DFT results

compound	symmetry	system	measured	functional	remark	result
PbCdI₄	C2/m	In incorporated on the Cd sublattice (InCd), 1 in every 6 substituted	-	rVV10	doubtful	calculated widest gap near the Fermi level 0.704 eV
chalcopyrite CuGaTe2	I-42d	Fe substituting for Cu, 1 in 8	undoped CuGaTe2 (I-42d): band gap = 1.2 eV	r2SCAN+rVV10	-	calculated widest gap near the Fermi level 0.443 eV; calculated gap between filled and empty levels 0.443 eV
Hf3TiS5Se3	-	neutral Se vacancy (site 1 of 3) in a sheet, 36-atom cell	-	HSE06	doubtful	calculated widest gap near the Fermi level 0.807 eV; calculated gap between filled and empty levels 0.807 eV; net spin moment of the cell 2 μB
Pb₇S₄Se₃	P1	-	-	HSE06	-	calculated widest gap near the Fermi level 0.807 eV; calculated gap between filled and empty levels 0.807 eV
Ga₅AlN₄P₂	P3	-	-	DSH	-	calculated widest gap near the Fermi level 1.585 eV; calculated gap between filled and empty levels 1.585 eV
In3Ga3Al2P8	P222	B substituting for Al, 1 in 4	-	LDA	-	calculated widest gap near the Fermi level 1.130 eV; calculated gap between filled and empty levels 1.130 eV
InAl₄P₅	Cm	-	-	AM05	-	calculated widest gap near the Fermi level 1.490 eV; calculated gap between filled and empty levels 1.490 eV
Ba₂CN₂Br₂	C2/m	neutral vacancy on the Ba sublattice (VBa), 28 atoms/cell	-	HSEsol	-	calculated widest gap near the Fermi level 3.918 eV; calculated gap between filled and empty levels 0.529 eV; net spin moment of the cell 2 μB; largest spin moment on one atom 0.407 μB
Hf₂Zr₂S₅Se₃	P3m1	As incorporated on the S sublattice (AsS) (site 5 of 5), 1 in every 15 substituted	-	HSE06+D3(BJ)	-	calculated widest gap near the Fermi level 0.688 eV; calculated gap between filled and empty levels 0.000 eV
anatase TiO₂	-	Bi incorporated on the Ti sublattice (BiTi), 1 in every 10 substituted	undoped TiO2 (anatase, I41/amd): band gap = 3.2 eV (bulk value)	HSE06	-	calculated widest gap near the Fermi level 1.884 eV; calculated gap between filled and empty levels 0.900 eV; net spin moment of the cell 1 μB; largest spin moment on one atom 0.167 μB
ilmenite-type ZnGeO₃	-	Pd incorporated on the Zn sublattice (PdZn), 1 in every 8 substituted	-	HSE06	-	calculated widest gap near the Fermi level 3.195 eV; calculated gap between filled and empty levels 3.195 eV; net spin moment of the cell 2 μB; largest spin moment on one atom 1.409 μB
Sc4GaAl3N8	Cm	Si substituting for N (site 6 of 8), 1 in 24	-	HSE06	-	calculated widest gap near the Fermi level 0.833 eV; calculated gap between filled and empty levels 0.833 eV; net spin moment of the cell 1 μB; largest spin moment on one atom 0.065 μB
Zr3GeO8	I-42m	Fe substituting for Ge, 1 in 4	-	r2SCANh	-	calculated widest gap near the Fermi level 1.886 eV; calculated gap between filled and empty levels 1.886 eV; net spin moment of the cell 4 μB; largest spin moment on one atom 3.301 μB
Hg₄Zn₃Te₇	Cm	-	-	SOGGA11	-	calculated widest gap near the Fermi level 0.518 eV; calculated gap between filled and empty levels 0.518 eV
Cs₂Tl₃Br₅	C2/m	In incorporated on the Tl sublattice (InTl) (6-fold site), 1 in every 9 substituted	-	DD-PBE0	-	calculated widest gap near the Fermi level 4.370 eV; calculated gap between filled and empty levels 4.370 eV
Sr2GdRuO6	P21/c	neutral O interstitial, 40-atom cell	-	HSE06	not the ground state	calculated widest gap near the Fermi level 2.148 eV; calculated gap between filled and empty levels 2.148 eV; net spin moment of the cell 40 μB; largest spin moment on one atom 6.912 μB
fergusonite YNbO4	C2/c	Mo substituting for Y, 1 in 4	undoped YNbO4 (monoclinic fergusonite, C2/c): band gap = 4.56 eV (powder, 300 K, diffuse reflectance)	HSE06	doubtful	calculated widest gap near the Fermi level 2.538 eV
Sr2HgO2Br2	C2/m	-	-	HSE06	-	calculated widest gap near the Fermi level 4.570 eV; calculated gap between filled and empty levels 4.570 eV
CuSiO3	Pmma	Li substituting for Si, 25% Li	undoped CuSiO3 (dehydrated dioptase, R-3): band gap = 3.52 eV (powder, 300 K, UV-VIS reflectance)	PBE0	not the ground state	calculated widest gap near the Fermi level 1.875 eV; net spin moment of the cell 3 μB; largest spin moment on one atom 0.575 μB
MgB₄	Pnma	-	-	r²SCAN	-	calculated widest gap near the Fermi level 0.442 eV; calculated gap between filled and empty levels 0.442 eV
InAl3PAs3	P3m1	neutral H interstitial, 48-atom cell	-	HSE06	-	calculated widest gap near the Fermi level 0.783 eV; calculated gap between filled and empty levels 0.641 eV; net spin moment of the cell 1 μB; largest spin moment on one atom 0.176 μB
Ga₂TeS	-	Sn incorporated on the Ga sublattice (SnGa) (next to 1 Ga and 3 Te) in a sheet, 1 in every 18 substituted	-	HSE06	-	calculated widest gap near the Fermi level 1.054 eV; largest spin moment on one atom 0.241 μB
chalcopyrite CdSiAs2	I-42d	V substituting for Cd, 1 in 8	undoped CdSiAs2 (I-42d): band gap = 1.55 eV	HSE06	-	calculated widest gap near the Fermi level 0.782 eV; calculated gap between filled and empty levels 0.000 eV; net spin moment of the cell 3 μB; largest spin moment on one atom 2.599 μB
Hf₂Se₃Te	Pm	neutral antisite Se on the Te sublattice (SeTe), 24 atoms/cell	-	GW (G0W0 from HSE06)	-	calculated widest gap near the Fermi level 0.850 eV; calculated gap between filled and empty levels 0.850 eV